DFT results

[HSE06] magnesium yttrium telluride Mg₃YTe₄ (No. 65): mean atomic volume = 27 Å3/atom
[HSE06+D3] lanthanum lead iodide La₂PbI₂ (No. 166), -1% isotropic strain within the (001) plane: computed energy band gap = 0.6 eV
[r2SCAN] Au₂InGa₂ intermetallic (No. 194), +3% strain along [0001], no Poisson relaxation: nearest-neighbor distance averaged over all atoms = 2.688 Å, shortest bond length from Au to its first coordination sphere = 2.642 Å, largest Au–ligand distance in the first coordination shell = 3.039 Å
[r2SCAN] yttrium indium nitride Y₃InN (No. 221) (remark: doubtful): formation energy per atom = -1.2 eV/atom
[LDA] MnGe (P213), -3% uniaxial strain along [001]: computed energy band gap = 0.0 eV [observed: unstrained MnGe (P213): band gap = 0 eV (a metal, no gap)]
[SevenNet-l3i5 (machine-learned potential)] MnPd2In (Fm-3m), +3% biaxial strain in the (001) plane: mean atomic volume = 17 Å3/atom
[PBEsol] Ru2Co2Ni5 (C2/m), on the lattice of Fe2Co2Ni5: DOS within ~0.2 eV of EF = 1.384 states/eV per atom, spin polarization near the Fermi level = -7.62 %, highest spin magnetic moment among all atomic sites = 1.076 μ_B
[MACE-MPA-0+D3(BJ) (machine-learned potential)] C₇H₈N₄Te (No. 4): mean atomic volume = 11 Å3/atom